DFT results

The (001) surface plane of AgCuS (Pnma) (terminated by Cu over Ag) was studied in DFT-r2SCAN, where its surface energy γ equals 0.5 J m-2. Within DFT-r2SCAN, the (001) surface plane of CuAuAl4 (P4/mmm) (terminated by a half-occupied layer of Au over 2 Al) is found to have a surface energy γ of 1.5 J m-2. The (210) surface plane of cubic CaTiO3 (Pm-3m) (terminated by TiO2 over CaO, from the bulk band edges) was studied in DFT-r2SCAN, where its valence band maximum below the vacuum level equals 6.0 eV. Within r2SCAN with HSE06 band edges, nitrogen at the selenium position (N_Se) in kesterite Cu2ZnSnSe4 (I-4) is found to have a transition level ε(1−/0) measured from the VBM of 0.03 eV and a transition level ε(1−/0) measured down from the CBM of 0.75 eV. Magnesium at the scandium position (Mg_Sc) in perovskite YScO3 was studied in r2SCAN with HSE06 band edges, where its PL band width W(300 K) for electron capture by the 0 state equals 0.64 eV. Within r2SCAN+rVV10 with HSE06 band edges, Cu vacancy in TlCuThSe3 (Cmcm) is found to have a transition level ε(1−/0) measured from the VBM of 0.03 eV and a transition level ε(1−/0) measured down from the CBM of 2.23 eV. Within r2SCAN with HSE06 band edges, a sulfur vacancy defect (Vac_S) in LaCuTeS (P2_1/c) (remark: further charges may be stable) is found to have a transition level ε(1+/2+) measured from the VBM of 0.55 eV, a transition level ε(1+/2+) measured down from the CBM of 0.51 eV, a transition level ε(0/1+) measured from the VBM of 0.69 eV and a transition level ε(0/1+) measured down from the CBM of 0.38 eV. The oxygen–yttrium complex (O_N–Y_Al) in AlN was studied in PBE0, where its E_bind ((O_N–Y_Al)^{1+} from O_N^{1+} + Y_Al^{0}, isolated defects minus complex) equals 0.56 eV and its E_bind ((O_N–Y_Al)^{1-} from O_N^{1-} + Y_Al^{0}, isolated defects minus complex) equals 0.83 eV. The (001) surface plane of BaCa2Ge3O9 (P-1) (terminated by O over 2 O) was studied in DFT-r2SCAN, where its surface energy γ equals 0.4 J m-2. The (010) surface plane of Cs3SbS4·H2O (P2_1/c) (terminated by a half-occupied layer of S over Cs, Cs, H, Cs, HO, 3 S, Sb, Sb, 3 S, HO, Cs, H, Cs, Cs and 2 S) was studied in r2SCAN+rVV10, where its surface energy γ equals 0.3 J m-2. Aluminum at the silicon position (Al_Si) in Ca2TiSnSi2O10 (P-1) (at the defect's most favorable μ limit) was studied in r2SCAN with HSE06 band edges, where its formation energy with the Fermi level at midgap equals 0.75 eV. The (10-10) surface of Ca5Bi3O12 (P-62m) (ending in O over O and CaBi) was studied in DFT-r2SCAN, where its work function φ equals 5.0 eV. As on Si's site in chalcopyrite MgSiP2 (I-42d) (in the growth that favours it most) was studied in r2SCAN with HSE06 band edges, where its formation energy with the Fermi level at midgap equals 1.00 eV. Within DFT-r2SCAN, the (201) surface plane of Ho2Cu2In (P4/mbm) (terminated by Cu over Ho) is found to have a direction-averaged surface stress (tensile positive) of 0.8 N/m. Within r2SCAN with HSE06 band edges, substitutional Tm on the Cu site in sulvanite copper niobium sulfide (in the growth that favours it most) is found to have a formation energy with the Fermi level at midgap of 3.28 eV. Within DFT-r2SCAN, a neutral titanium vacancy defect (Vac_Ti) in C49 TiSi2 (in the titanium-rich limit) is found to have a formation energy of 3.0 eV. The (10-10) surface plane of Al5O8 (P6_3mc) (terminated by a half-occupied layer of O over O) was studied in DFT-r2SCAN, where its surface relaxation Δz of the outer O atoms (relative to the slab center, outward positive) equals 0.22 angstrom. GeSiTe3 (P-31m) was studied in r2SCAN+rVV10, where its formation enthalpy equals -0.1 eV atom⁻¹. Within r2SCAN with HSE06 band edges, gallium at the titanium position (Ga_Ti) in BaTiF6 (R-3m) (at the defect's most favorable μ limit) (remark: further charges may be stable) is found to have a formation energy with the Fermi level at midgap of -0.02 eV. Within DFT-r2SCAN, the (100) surface plane of Ba2BiZrO6 (P-1) (terminated by a half-occupied layer of Bi over O) is found to have a surface energy γ of 0.7 J m-2. Within r2SCAN with HSE06 band edges, a native cobalt interstitial (Co_i) in orthorhombic perovskite YCoO3 (in equilibrium with the competing phases the host would decompose into) (remark: further charges may be stable) is found to have a formation energy with the Fermi level at midgap of 4.22 eV. Within DFT-HSE06, the carbon–zinc complex (C_Ga–Zn_Ga) in GaN is found to have a total spin moment for q = +1 of 1 Bohr magnetons and a total spin moment for q = 0 of 0 Bohr magnetons. The (021) surface plane of Cu2SiTe3 (Cc) (terminated by a half-occupied layer of Te over Cu, Te and Cu, from the bulk band edges) was studied in DFT-HSE06, where its electron affinity equals 4.4 eV. Within r2SCAN+rVV10, AuSO4 (P-1) is found to have a mean atomic volume of 14 A^3/atom. Measurements on AuSO4 (Pbca) find a volume of 14.71 Å³/atom (diffraction). Within r2SCAN with HSE06 band edges, samarium at the zinc position (Sm_Zn) in beta-NaFeO2-type ZnGeN2 (in equilibrium with the competing phases the host would decompose into) is found to have a formation energy with the Fermi level at midgap of 1.45 eV. Within r2SCAN+rVV10, the (001) surface of Ag2HgSnTe2S2 (Fmm2) (ending in half a plane of Ag over 2 Te) is found to have a work function φ of 4.2 eV. Within DFT-HSE06, the fluorine–vacancy complex (F_O–Vac_Ge) in alpha-quartz GeO2 (P3_121) (remark: F_O–v_Ge(-3) may not be converged; F_O–v_Ge can rearrange into a lower defect) is found to have a metastable transition level ε(3−/2−) measured from the VBM of 3.68 eV and a metastable transition level ε(3−/2−) measured down from the CBM of 1.79 eV. The (210) surface plane of NbCrP (Pnma) (terminated by P over Nb) was studied in DFT-r2SCAN, where its work function φ equals 4.4 eV. Within r2SCAN with HSE06 band edges, a native molybdenum interstitial (Mo_i) in beta-MgMoO4 (C2/m) is found to have a number of unpaired electrons in the +5 charge state of 1, a number of unpaired electrons in the +4 charge state of 0.00, a number of unpaired electrons in the +3 charge state of 1, a number of unpaired electrons in the +2 charge state of 0.00, a number of unpaired electrons in the +1 charge state of 1 and a number of unpaired electrons in the 0 charge state of 2. Within DFT-r2SCAN, the (112) surface plane of CuO (P4_2/mmc) (terminated by CuO over CuO) is found to have a direction-averaged surface stress (tensile positive) of 0.7 N/m. The (100) surface plane of Tl2HfSe3 (P2_1/m) (terminated by Tl over Se) was studied in r2SCAN+rVV10, where its surface relaxation Δz of the outer Tl atoms (relative to the slab center, outward positive) equals -0.25 angstrom. Within DFT-r2SCAN, a random solid solution of YMg1−xZnx (x = 0.267) (Pm-3m) is found to have a mean atomic volume of 26 A^3/atom.